* O6 Pd3 Rb1 (space group Cm): HSE06+D3 largest atomic moment 0.56 μB, magnetisation 0.00 T, lead of parallel spins over the best other order 0.0 meV per magnetic atom
* Bi8 Cu2 Mn7 (space group P-3m1): r2SCAN+rVV10 magnetic moment 1.6 μB/atom
* nickel(II) fluoride (space group R-3m): PBE calculated band gap 1.4 eV [measured: NiF2 (P42/mnm): band gap = 9.0 eV]
* Au4 In1 (space group P21/m): r2SCAN calculated band gap 0.0 eV
* KLi4Br5 (space group I-4): r2SCAN volume 28 Å³/atom
* As2 Cl2 F6 (space group P21/m): r2SCAN+D4 density 3.07 g/cm³
* Na2C2O4 (space group P-1), gap: G0W0: the Bethe-Salpeter equation (on r2SCAN's bands, from G0W0's gap) calculated photon energy of the first bright exciton (counted from G0W0's gap) 6.71 eV
* defect pyrochlore CsFe2F6 (space group Fd-3m): PBE volume 17 Å³/atom [measured: CsFe2F6 (Pnma): volume = 15.69 Å³/atom (298 K, diffraction)]
* magnesium silicon nitride (space group Pmc21): r2SCANh calculated band gap 4.7 eV [measured: MgSiN2 (wurtzite-type superstructure, orthorhombic, Pna21): band gap = 5.6 eV (powder, X-ray absorption and emission spectroscopy)]
* Ba1 La2 O5 Zn1 (space group I4/mcm): r2SCAN volume 15 Å³/atom [measured: volume = 15.37 Å³/atom (diffraction)]
* Hg2 O4 Si1 (space group I41/a): r2SCAN+U volume 18 Å³/atom
* La1 Sb1 Sm1 (space group P4/nmm): r2SCAN (remark: 4f moments left out; the magnetic order is undecided) magnetic moment 0.1 μB/atom
* LaRhSn (space group Pnma): r2SCAN volume 23 Å³/atom
* potassium pyrosulfate (space group Cm): r2SCAN formation energy -1.8 eV/atom [measured: K2S2O7 (C2/c): formation enthalpy = -1986.6 kJ/mol (298 K)]
* Cu2 O4 Tl1 (space group C2/c): a study of an altermagnet's splitting in HSE06 (with r2SCAN's k-mesh correction) mean altermagnetic splitting in HSE06 0.070 eV
* I1 Pd1 Te1 (space group P42/mmc): r2SCAN+rVV10 bulk modulus 33 GPa